First-principles data

Formula & Symmetry & Theory & Volume [Å³ per atom] & experiment \\
\hline
AlB2-type CrB$_2$ & P6/mmm & AM05 & 7.3 & volume 7.82 Å³/atom (diffraction) \\